When ordered W0.375Mo0.625N (Cm) (+1% biaxial strain in the (001) plane) is calculated with r2SCAN, the density of states N(E) averaged over approximately E_F ± 0.4 eV is 0.338 states/eV per atom, the strain-induced change in total energy is 3.519 meV atom⁻¹ and the average in-plane stress (tensile positive) is 5.603 GPa.

When WTa2C3 (C2/m) (-0.5% biaxial strain in the (001) plane) is calculated with PBEsol, the atomic volume is 10.6 Å³/atom.

We ran r2SCAN+rVV10 on ordered W0.5Mo0.5SSe (P-6m2) (+3% biaxial strain in the (0001) plane) (remark: doubtful: the gap is so narrow that the bands may be crossed or inverted) and found that its computed lowest direct bandgap is 0.379 eV. In the lab, W0.5Mo0.5SSe (alloy, P63/mmc) shows an optical gap of 1.74 eV (nanostructure, UV-Vis absorbance).

We ran PBE on In8Zr (I4/mmm) and found that its theoretical density is 7.314 g cm⁻³, its mean NN distance is 3.218 Å, its lattice parameter along the a axis is 10.19 Å, its c lattice constant is 4.415 Å and its avg. NN distance at the In site (12 neighbors) is 3.315 Å.

When Al4ZrC4 (P-3m1) (at 16 GPa) is calculated with r2SCAN, the lattice parameter along the a axis is 3.260 Å, the c lattice constant is 21.42 Å, the theoretical density is 4.165 g cm⁻³, the mean NN distance is 1.990 Å, the minimum first-shell coordination distance d_min of Al is 1.868 Å and the longest Al bond length in the first coordination shell is 2.121 Å. When Al4ZrC4 (P-3m1) at ambient pressure is measured, a = 3.325, c = 21.972 Å (X-ray powder diffraction).

When alpha-germanium telluride is calculated with PBEsol, the lattice parameter along the a axis is 4.156 Å, the c lattice constant is 10.43 Å, the theoretical density is 6.397 g cm⁻³ and the mean NN distance is 2.831 Å. When it is measured, a = 4.17, c = 10.66 Å (rhombohedral) and the density is 6.2 g/cm³ (rhombohedral, low-temperature, experimental density).

We ran PW91 on a 2D form of cadmium fluoride (CdF2) (+1% biaxial strain in its plane) (remark: doubtful) and found that its hole effective mass (harmonic mean over directions) is 3.402 m0.

We ran MACE-MPA-0 (machine-learned potential) on ordered ZnSn0.5Si0.5O3 (R3) and found that its atomic volume is 10.6 Å³/atom.

We ran WC on ordered Zr0.5Ti0.5WSi2 (Pm) (+1.5% biaxial strain in the (001) plane) and found that its density of states N(E) averaged over approximately E_F ± 0.2 eV is 0.671 states/eV per atom.

When δ′-dititanium nitride (-2.4% biaxial strain in the (001) plane, other dimensions held) is calculated with PBEsol, the density of states N(E) averaged over approximately E_F ± 0.2 eV is 0.383 states/eV per atom, the strain-induced change in total energy is 26.31 meV atom⁻¹ and the average in-plane stress (tensile positive) is -15.10 GPa.

We ran PBE on YNi2B2Ge (I4/mmm) and found that its density of states N(E) averaged over approximately E_F ± 0.2 eV is 0.339 states/eV per atom.

When MgCd2ZnS4 (P3m1) (+2% uniaxial strain along [1-100]) is calculated with BLYP, the computed lowest direct bandgap is 1.596 eV.